We ran DFT (r2SCAN) on Rb3Ca2F7 in I4/mmm and found that its V/N is 18.8 Å³ per atom. We ran r²SCAN+rVV10 on BaSiAs2 in I-42d and found that its V/N is 26.7 Å³ per atom. When CuTl2KO2 in Pnnm is calculated with r²SCAN+rVV10, the V/N is 21.9 Å³ per atom. We ran DFT (r2SCAN) on AlZnBa in Imm2 and found that its V/N is 27.2 Å³ per atom. When Pt2TiMgAs2 in R3m is calculated with DFT (r2SCAN), the V/N is 18.1 Å³ per atom. When SrOsO6H2 in P1 is calculated with DFT (r2SCAN), the V/N is 14.1 Å³ per atom. When CeMg8Ni in Immm is calculated with DFT (r2SCAN), the V/N is 22.8 Å³ per atom. We ran DFT (r2SCAN) on Cu3SnS5 in R3m and found that its V/N is 18.8 Å³ per atom. We ran DFT-PBE on MnSc2Ge2 in P4/mbm and found that its V/N is 17.8 Å³ per atom. We ran DFT (r2SCAN) on orthorhombic FeS2 and found that its V/N is 13.5 Å³ per atom. When FeS2 (Pnnm) is measured, the volume is 13.61 Å³/atom (diffraction). We ran r²SCAN+U on Fe3LiO4 in P1 and found that its V/N is 9.7 Å³ per atom. We ran DFT (r2SCAN) on EuB4O6F2 in P-3 and found that its V/N is 10.3 Å³ per atom. We ran DFT-PBE on Eu2TeCl2 in P-3m1 and found that its V/N is 31.3 Å³ per atom. When VBaNa2S4 in P-421c is calculated with DFT (r2SCAN), the V/N is 23.6 Å³ per atom. When Al2VO4 in Imma is calculated with DFT (r2SCAN), the V/N is 9.6 Å³ per atom. When NaRbSe in P4/nmm is calculated with r²SCAN+rVV10, the V/N is 30.4 Å³ per atom. We ran DFT (r2SCAN) on HgLi3 in I-43m and found that its V/N is 17.9 Å³ per atom. Experiment gives HgLi3 (Fm-3m) a volume of 17.65 Å³/atom (diffraction). We ran r²SCAN+rVV10 on ThLaAsN4 in P21 and found that its V/N is 15.5 Å³ per atom. We ran r²SCAN+U+rVV10 on MnBr2 in P-1 and found that its V/N is 26.4 Å³ per atom. We ran DFT (r2SCAN) on Sn2Pt2Sc in P-3m1 and found that its V/N is 20.9 Å³ per atom. When YCa2Ge2Si2 in P42/nmc is calculated with DFT (r2SCAN), the V/N is 22.2 Å³ per atom. We ran DFT (r2SCAN) on TaSr2TlO6 in P21/c and found that its V/N is 14.0 Å³ per atom. When ThNI in R-3m is calculated with r²SCAN+rVV10, the V/N is 26.3 Å³ per atom. We ran r²SCAN+U on ZnCdAgF5 in Pmmm (spin-unpolarized) and found that its V/N is 17.8 Å³ per atom.